Q: What does LDA give for K2TlCl3 (Immm) (+1% biaxial strain in the (100) plane)?
A: The V/N is 29.1 Å3/atom.

Task: estimate the BEEF-vdW result for Y3RhZn2 (P4/mmm).
Answer: V/N 22.2 Å3/atom

Q: What does PET-MAD-S 1.6 (machine-learned potential) give for ilmenite-type magnesium metatitanate?
A: The V/N is 10.2 Å3/atom.
Experimentally, it has a volume of 10.26 Å³/atom (diffraction).

Task: estimate the LAK result for the Y-La-Ir-Zn compound YLaIrZn (F-43m).
Answer: V/N 23.9 Å3/atom